Q: What does TPSS give for a two-dimensional structure of indium sulfide?
A: The EA is 3.96 eV.

Q: What does PBEsol give for rhombohedral AgNCO [#160] (remark: without LO-TO splitting)?
A: The highest Γ-point phonon frequency is 2186 cm^-1.

Task: estimate the PBE result for orthorhombic FeTeSe [#31].
Answer: cell length a 3.759 Å, b-axis lattice constant 5.022 Å, c lattice constant 6.028 Å, mass per unit volume 7.659 g/cc, mean distance to the closest neighbouring atom 2.452 Å and shortest bond length from Se to its first coordination sphere 2.424 Å

Q: What does PBE give for trigonal copper indium sulfide [#156] (remark: doubtful: it includes the strain energy of another functional's geometry)?
A: The total energy with respect to the I$\bar{4}$2d structure is 73.39 meV atom⁻¹.

Task: estimate the r2SCAN result for triclinic SbTiNbO$_{6}$ [#2] (+0.5% isotropic strain within the (001) plane).
Answer: maximum distance from Ti to its first-shell neighbors 2.200 Å and strain perpendicular to the (001) plane -0.352 %

Task: estimate the HSE06@PBE result for CsBiO2 [C2/c].
Answer: theoretical band gap 3.41 eV

Q: What does HSEsol give for cubic BiRb$_{3}$ (+1.5% axial strain along [111] at fixed cross-section)?
A: The theoretical lowest direct bandgap is 0.546 eV.

Q: What does PBEsol give for tetragonal Ti$_{2}$PbSrO$_{6}$ [#121] (remark: doubtful)?
A: The electron effective mass m* is 0.62 m₀.

Task: estimate the PBEsol result for aluminum ([111] axis strained uniaxially by +2%).
Answer: V/N 16.3 Å3/atom
As measured, unstrained Al (Fm-3m) has a volume of 16.60 Å³/atom (diffraction).

Q: What does rev-vdW-DF2 give for α-tin selenide?
A: The cell length a is 11.72 Å, the b-axis lattice constant is 4.209 Å, the mass per unit volume is 6.000 g/cc, the mean distance to the closest neighbouring atom is 2.777 Å and the d$_{min}$(Sn–any atom) is 2.777 Å.
In experiments on SnSe (Pnma), a = 11.5, b = 4.1, c = 4.4 Å (orthorhombic, Pnma setting, powder X-ray diffraction, on the paper's own axes) and the density is 6.18 g/cm³ (orthorhombic).

Q: What does PBEsol give for HfVRe [Imma] (+1% uniaxial strain along [100])?
A: The cell length a is 5.211 Å, the b-axis lattice constant is 5.178 Å, the c lattice constant is 7.266 Å, the mass per unit volume is 14.08 g/cc, the mean distance to the closest neighbouring atom is 2.726 Å and the shortest bond length from V to its first coordination sphere is 2.583 Å.

Q: What does PBEsol give for rhombohedral TiSiC$_{2}$ [#160]?
A: The bulk elastic modulus is 189 GPa.